DFT results

r2SCAN predicts that CuAlTe2 (space group I-42d) has a formation energy of -0.42 eV/atom.
r2SCAN predicts that Na4Pt3O8 (space group R-3m) has a formation energy of -1.15 eV/atom.
r2SCAN gives aluminum (Al) a formation energy of 0.00 eV/atom.
HSE06 gives trigonal Rb2AgVCl6 (space group P-3m1) a formation energy of -1.67 eV/atom.
r2SCAN predicts that monoclinic silver monofluorophosphate (Ag2PO3F) (space group C2/c) has a formation energy of -1.59 eV/atom.
HSE06 predicts that monoclinic Ti2Si2O7 (space group C2/m) has a formation energy of -3.00 eV/atom.
r²SCAN+rVV10 predicts that rhombohedral Sb2TeSe2 (space group R3m) has a formation energy of -0.23 eV/atom.
PBEsol gives tetragonal Sc4AsS3 (space group I4/mmm) a formation energy of -1.87 eV/atom.
r2SCAN gives Zr6Ru7Ga16 (space group Fm-3m) a formation energy of -0.52 eV/atom.
r²SCAN+rVV10 predicts that cubic manganese mononitride (MnN) (space group F-43m) has a formation energy of -0.49 eV/atom.
r²SCAN+rVV10 gives monoclinic SrSi7N10 (space group Pc) a formation energy of -1.37 eV/atom.
r²SCAN+D4 predicts that orthorhombic ZrAsTe (space group Immm) has a formation energy of -1.03 eV/atom.
Experimentally, FeO (Fm-3m) has a formation enthalpy of -272 kJ/mol (powder, tabulated thermochemical value). HSE06 gives FeO (space group C2/c) a formation energy of -1.52 eV/atom.
r2SCAN predicts that monoclinic K2BH4 (space group P21/m) has a formation energy of -0.36 eV/atom.
r²SCAN+rVV10 predicts that BaSiSe3 (space group C2/m) has a formation energy of -1.33 eV/atom.
r2SCAN gives hexagonal DyNiAl (space group P-62m) a formation energy of -0.62 eV/atom.
r²SCAN+U gives MnTaO4 (space group P-1) a formation energy of -2.71 eV/atom.
Experiment gives Sb2O3 (Fd-3m) a formation enthalpy of -708.8 kJ/mol (cubic, 298 K). r²SCAN+rVV10 gives cubic antimony(III) oxide a formation energy of -1.45 eV/atom.
HSEsol gives Rb2SnTe4 (space group P21/c) a formation energy of -0.66 eV/atom.
r2SCAN predicts that monoclinic Cs3Mg2H7 (space group P21/m) has a formation energy of -0.34 eV/atom.
HSE06 gives rhombohedral BiAsTeSe2 (space group R3m) a formation energy of -0.18 eV/atom.
r2SCAN predicts that orthorhombic TiMoGe (space group Pnma) has a formation energy of -0.51 eV/atom.
r2SCAN gives orthorhombic NbCrCo (space group Amm2) a formation energy of 0.04 eV/atom.
r2SCAN gives NaSrAsO4 (space group P61) a formation energy of -2.25 eV/atom.